r2SCAN meta-GGA run on Hf2InN in P6_3/mmc finished: mean atomic volume = 16.7 Å^3/atom
r2SCAN+rVV10 run on cubic Tl2O3 finished: mean atomic volume = 14.7 Å^3/atom; vs lab value: volume 14.61 Å³/atom (diffraction)
r2SCAN meta-GGA run on Th3AsN3 in R3m finished: mean atomic volume = 19.6 Å^3/atom
r2SCAN meta-GGA run on Hf3TaN in Pm-3m finished: mean atomic volume = 17.5 Å^3/atom
r2SCAN meta-GGA run on ZnRuO4 in P2/c finished: mean atomic volume = 10.6 Å^3/atom
HSE06 hybrid DFT run on GeSi2H in P-3m1 finished: mean atomic volume = 20.4 Å^3/atom
r2SCAN meta-GGA run on cubic antiperovskite Ca3GeO in Pm-3m finished: mean atomic volume = 20.8 Å^3/atom; vs lab value: volume 21.14 Å³/atom (diffraction)
r2SCAN meta-GGA run on Tb2GaTe in Cmcm finished: mean atomic volume = 26.6 Å^3/atom
r2SCAN meta-GGA run on CaSc2O4 in Pnma finished: mean atomic volume = 11.7 Å^3/atom; vs lab value: volume 11.80 Å³/atom (diffraction)
r2SCANh run on Hg3CdSe4 in Pmn2_1 finished: mean atomic volume = 29.1 Å^3/atom
r2SCAN meta-GGA run on V36Rh17AlC18 in P-6m2 finished: mean atomic volume = 11.4 Å^3/atom
r2SCAN meta-GGA run on Ag2GaBSe4 in I-4 finished: mean atomic volume = 22.0 Å^3/atom
r2SCAN meta-GGA run on YV6Ge6 in P6/mmm finished: mean atomic volume = 15.3 Å^3/atom
r2SCAN meta-GGA run on FeRh3O8 in Immm finished: mean atomic volume = 10.0 Å^3/atom
r2SCAN+rVV10 run on BiInO3 in R3c finished: mean atomic volume = 14.2 Å^3/atom; vs lab value: BiInO3 (Pna21): volume 13.99 Å³/atom (diffraction)
r2SCAN+rVV10 run on Sc2Al in P63/mmc finished: mean atomic volume = 21.1 Å^3/atom
r2SCAN meta-GGA run on YAgGe in P-62m finished: mean atomic volume = 20.7 Å^3/atom
r2SCAN meta-GGA run on RbYTe2 in P6_3/mmc finished: mean atomic volume = 37.6 Å^3/atom
r2SCAN meta-GGA run on BaMg4Pd2 in P4_2/mnm finished: mean atomic volume = 22.8 Å^3/atom
r2SCANh run on LuSc7Al24N32 in Cmm2 finished: mean atomic volume = 11.4 Å^3/atom
r2SCAN+rVV10 run on YMgZn17 in R3m finished: mean atomic volume = 15.1 Å^3/atom
r2SCAN meta-GGA run on Li7Ag24 in P4/mmm, no spin finished: mean atomic volume = 17.0 Å^3/atom
HSE06 hybrid DFT run on thortveitite-type In2Si2O7 finished: mean atomic volume = 12.0 Å^3/atom; vs lab value: volume 11.89 Å³/atom (300 K, diffraction)
r2SCAN meta-GGA run on SrPdZn in Imma, no spin finished: mean atomic volume = 20.8 Å^3/atom